Q: What does DFT-LDA give for the neutral Al vacancy (site 1 of 2) in Al<sub>2</sub>LiNaSe<sub>4</sub> [C222<sub>1</sub>] (32-atom cell)?
A: The theoretical widest gap near the Fermi level is 1.169 eV and the theoretical gap between filled and empty levels is 0.000 eV.

Q: What does PBE+D3(BJ) give for P substituting for S in Mo2SSe3 [P3m1] (1 in 4)?
A: The theoretical widest gap near the Fermi level is 0.215 eV and the theoretical gap between filled and empty levels is 0.000 eV.

Q: What does DFT (PBE) give for substitutional S on the N site in willemite-II silicon nitride [I-43d] (1 in 16)?
A: The theoretical widest gap near the Fermi level is 2.781 eV and the theoretical gap between filled and empty levels is 0.000 eV.
When undoped Si3N4 (amorphous) is measured, the band gap is 5.0 eV (approximate value).

Task: estimate the hybrid DFT (HSE06) result for the neutral As vacancy in gallium(III) arsenide (32-atom cell).
Answer: theoretical widest gap near the Fermi level 1.042 eV and theoretical gap between filled and empty levels 0.000 eV
As measured, undoped GaAs (F-43m) has a band gap of 1.51 eV (77 K, photoluminescence peak).

Q: What does DFT (PBE) give for Al<sub>2</sub>GaInO<sub>6</sub> [R3]?
A: The theoretical widest gap near the Fermi level is 2.956 eV and the theoretical gap between filled and empty levels is 2.956 eV.

Task: estimate the r2SCAN+D4 result for Al<sub>5</sub>GaN<sub>6</sub> [P31m].
Answer: theoretical widest gap near the Fermi level 4.501 eV and theoretical gap between filled and empty levels 4.501 eV

Q: What does B3LYP give for substitutional Ge on the N site (next to 3 Zr) in Zr<sub>3</sub>Si<sub>3</sub>N<sub>8</sub> [R3] (1 in 16) (remark: doubtful)?
A: The theoretical widest gap near the Fermi level is 1.065 eV.

Task: estimate the DFT (PBE) result for ordered Ga<sub>0.75</sub>Al<sub>0.25</sub>As [P1].
Answer: theoretical widest gap near the Fermi level 0.473 eV and theoretical gap between filled and empty levels 0.473 eV
Experiment gives Ga0.75Al0.25As (alloy, F-43m) a band gap of 1.81 eV (film, 300 K, direct, reflectivity).

Task: estimate the r2SCAN+D3(BJ) result for SnZrHfSe<sub>6</sub> [P3m1].
Answer: theoretical widest gap near the Fermi level 0.681 eV and theoretical gap between filled and empty levels 0.681 eV

Task: estimate the PBE+D3 result for ordered In<sub>0.5</sub>Ga<sub>0.5</sub>Se [R3m].
Answer: theoretical widest gap near the Fermi level 0.406 eV and theoretical gap between filled and empty levels 0.406 eV

Q: What does DFT (PBE) give for O substituting for N (next to 3 Ge and 1 Sn) in SnGe2N4 [Imma] (1 in 16)?
A: The theoretical widest gap near the Fermi level is 0.375 eV and the theoretical gap between filled and empty levels is 0.000 eV.

Task: estimate the PBE0@PBE result for tetragonal rutile stannic oxide.
Answer: theoretical widest gap near the Fermi level 3.069 eV and theoretical gap between filled and empty levels 3.069 eV
Experimentally, it has a band gap of 3.5 eV (n-type electrode).

Task: estimate the PBE+D3(BJ) result for InNaK<sub>2</sub>P<sub>2</sub> [C2/c].
Answer: theoretical widest gap near the Fermi level 1.049 eV and theoretical gap between filled and empty levels 1.049 eV

Q: What does DFT (PBEsol) give for AlGa<sub>3</sub>N<sub>2</sub>P<sub>2</sub> [Cm]?
A: The theoretical widest gap near the Fermi level is 0.273 eV and the theoretical gap between filled and empty levels is 0.273 eV.

Task: estimate the hybrid DFT (HSE06) result for ordered In<sub>0.25</sub>Ga<sub>0.75</sub>S [P3m1].
Answer: theoretical widest gap near the Fermi level 2.214 eV and theoretical gap between filled and empty levels 2.214 eV

Task: estimate the DFT-LDA result for substitutional Mo on the W site (next to 6 S) in WSSe [P-6m2] (1 in 8).
Answer: theoretical widest gap near the Fermi level 0.728 eV and theoretical gap between filled and empty levels 0.728 eV
In the lab, WSSe (P3m1) shows an optical gap of 1.9 eV (film, 1 layer, 0 K, photoluminescence).